{"compound": "CoSi2", "space_group": "I4/mcm", "experiment": "CoSi2 (Fm-3m): volume = 12.87 Å³/atom (diffraction)", "method": "SevenNet-l3i5 (machine-learned potential)", "volume [Å³/atom]": 12}
{"compound": "Hg3Se2Te", "space_group": "C222", "method": "r2SCAN", "lowest optical phonon at the zone centre (negative if imaginary) [cm⁻¹]": 12.20}